DFT results

When Ga2Os4VTa (P4/mmm) is calculated with GGA-PBE, the bulk modulus is 269 GPa.
We ran r²SCAN on NiPaSi (I41md) and found that its bulk modulus is 156 GPa.
We ran r²SCAN on RuFeUSi2 (P4/nmm) and found that its bulk modulus is 133 GPa.
We ran r²SCAN on manganese(II) antimonate (P-31m) and found that its bulk modulus is 131 GPa.
We ran r²SCAN on Cu2La3Br2 (P-6m2) and found that its bulk modulus is 41 GPa.
We ran r²SCAN on Mg4YLaSi4 (P4/mmm) (spin polarization neglected) and found that its bulk modulus is 72 GPa.
When Ni2Y2Si (Immm) is calculated with r²SCAN, the bulk modulus is 105 GPa.
When CrLaTeO6 (P-31c) is calculated with r²SCAN+rVV10, the bulk modulus is 150 GPa.
When Ti5CrSi4 (P4/m) (no spin) is calculated with r²SCAN, the bulk modulus is 162 GPa.
We ran GGA-PBE on NiSi2P3 (Imm2) and found that its bulk modulus is 105 GPa.
When AlBaNaF6 (F-43m) is calculated with r²SCAN, the bulk modulus is 62 GPa.
We ran r²SCAN+rVV10 on La-438 (I4/mmm) and found that its bulk modulus is 154 GPa. When it is measured, the bulk modulus is 134 GPa (synchrotron powder XRD in a diamond anvil cell).